First-principles data

## K4LiInSn3 (Cc)
r2SCAN meta-GGA results
enthalpy of formation: -0.36 eV per atom

## CsFeO2 (#4)
r2SCAN+U results
enthalpy of formation: -1.72 eV per atom

## Ta4B3 (I41/amd)
r2SCAN meta-GGA results
enthalpy of formation: -0.76 eV per atom

## wurtzite CdTe (#186)
r2SCAN+rVV10 results
enthalpy of formation: -0.52 eV per atom
lab value: CdTe (zincblende, F-43m): formation enthalpy = -22.1 kcal/mol

## wurtzite OZn (#186)
r2SCAN meta-GGA results
enthalpy of formation: -1.64 eV per atom
lab value: formation enthalpy = -348 kJ/mol (zincite, 298 K)

## Ga3CrTe6 (C2/m)
r2SCAN+rVV10 results
enthalpy of formation: -0.39 eV per atom

## In2S5Sn2 (#12)
r2SCAN+rVV10 results
enthalpy of formation: -0.61 eV per atom

## CoPd5S2Zn (#119)
DFT (PBEsol) results
enthalpy of formation: -0.34 eV per atom

## AlAs3Mn3 (#20)
r2SCAN+rVV10 results
enthalpy of formation: -0.44 eV per atom

## Ba2P4Si (#122)
LAK results
enthalpy of formation: -0.94 eV per atom

## InPd3 (#194)
r2SCAN meta-GGA results
enthalpy of formation: -0.48 eV per atom
lab value: InPd3 (I4/mmm): formation enthalpy = -212.6 kJ/mol (powder, 320 K, liquid-tin solution calorimetry)

## CoMnO5Y (#2)
r2SCAN+U results
enthalpy of formation: -2.31 eV per atom

## CaZnMnN2 (P3m1)
r2SCAN meta-GGA results
enthalpy of formation: -0.62 eV per atom

## PY (#216)
r2SCAN+rVV10 results
enthalpy of formation: -1.27 eV per atom
lab value: PY (NaCl type, Fm-3m): formation enthalpy = -73.7 kcal/mol

## Cu6Ga3P10 (P-4m2), no spin
r2SCAN+rVV10 results
enthalpy of formation: -0.11 eV per atom

## Zn2TeS (P-4m2)
r2SCAN+rVV10 results
enthalpy of formation: -0.69 eV per atom